Computed values

## Sc3In2GaN6 [P3m1]
DFT (r2SCAN) results
calculated energy gap: 1.26 eV

## ordered Ga0.5In0.5N [R-3m]
PBE0@PBE results
calculated energy gap: 1.95 eV
experiment: Ga0.5In0.5N (alloy, wurtzite, P63mc): band gap 1.75 eV (film, 295 K, optical absorption)

## PbSnSTe [R3m], (11-20) surface, 6.6 Å film
hybrid DFT (HSE06) results
calculated energy gap: 0.80 eV

## Zn4Se2TeS [I-42m], (100) surface, 5.7 Å film
DFT (r2SCAN) results
calculated energy gap: 2.54 eV

## hexagonal lanthanum oxide(0001) slab, d_slab = 6.0 Å
HSE06@PBE results
calculated energy gap: 5.41 eV
experiment: bulk La2O3 (P-3m1): band gap 5.4 eV (single crystal, optical absorption edge)

## SnSi3SSe7 [P1]
DFT (PBEsol) results
calculated energy gap: 1.85 eV

## W2MoSi6(001) slab [C2/m], d_slab = 13.4 Å
DFT (PBE) results
calculated energy gap: 0.00 eV

## ScGaAl2O6 [R3]
WC results
calculated energy gap: 4.60 eV

## ScInGaAlO6 [R3]
DFT (PBEsol) results
calculated energy gap: 3.07 eV

## Li2TaNbO6 [R3]
DFT (PBEsol) results
calculated energy gap: 3.54 eV

## zirconia (ZrO2), slab model of the (100) surface, t ≈ 9 Å, outermost Zr atoms replaced with Hf
HSE06@PBE results
calculated energy gap: 5.03 eV

## Mn2GaSi [Pmn21]
DFT (LDA) results
calculated energy gap: 0.00 eV

## NaLiI6O16 [P-4]
AM05 results
calculated energy gap: 3.04 eV

## CuInAl, slab model of the (110) surface, t ≈ 9 Å, outermost In atoms replaced with Ga
DFT (PBE) results
calculated energy gap: 0.00 eV

## FePdSn4 [I422]
DFT (PBEsol) results
calculated energy gap: 0.00 eV

## titanium dioxide (TiO2), slab model of the (110) surface, ~12 Å thick
HSEsol results
calculated energy gap: 3.76 eV

## ScInO3(0001) slab [R-3], d_slab = 19.4 Å
DFT (PBE) results
calculated energy gap: 2.83 eV

## SnGeO4 [Pnc2]
PBE0@PBE results
calculated energy gap: 3.85 eV

## Si2CSn [R3m]
HSE06+D3(BJ)-ATM results
calculated energy gap: 0.29 eV

## BiSb3Se4Te2 [Pm], two-dimensional (2D) nanosheet, layer count 1
HSE06@PBE results
calculated energy gap: 1.35 eV

## Ga3Sn, (010) film, about 8 Å thick (on the ordered crystal's own axes)
DFT (PBE) results
calculated energy gap: 0.00 eV

## ordered Cd0.75Zn0.25O [C2/m]
PBE0 results
calculated energy gap: 1.68 eV
experiment: Cd0.75Zn0.25O (alloy, Fm-3m): optical gap 2.8 eV

## InGa4 [P4/nbm], (100) surface, 11.4 Å film
DFT (PBE) results
calculated energy gap: 0.00 eV

## In2NP [P3m1], (11-20) surface, 7.8 Å film
HSE03 results
calculated energy gap: 1.04 eV

## Mg3SSeTe [P3m1], (11-20) surface, 4.3 Å film
DFT (PBE) results
calculated energy gap: 2.98 eV

## hexagonal Na3Sb [P63/mmc]
DFT (LDA) results
calculated energy gap: 0.34 eV
experiment: band gap 1.1 eV (hexagonal, Na3As type, n-type)

## InAlAsSb [R3m], (11-20) surface, 7.9 Å film
DFT (LDA) results
calculated energy gap: 0.00 eV

## barium tungstate (BaWO4) [I41/amd], (110) surface plane, d_slab = 5.7 Å
HSE06@PBE results
calculated energy gap: 6.19 eV

## ordered Sn0.25Si0.25Ge0.5(10-10) slab [P63mc], H-terminated 14.3 Å slab
DFT (PBEsol) results
calculated energy gap: 0.29 eV

## Al4In2As5P [Cm]
DFT (PBEsol) results
calculated energy gap: 1.03 eV

## InI [Cmcm], (001) surface, 4.7 Å film
HSE06@PBE results
calculated energy gap: 2.58 eV

## 2H-WS2 [P63/mmc]
DFT (r2SCAN) results
calculated energy gap: 1.16 eV
experiment: band gap 1.4 eV (layered van der Waals crystal, 300 K, ionic liquid-gated ambipolar transistor transfer curves)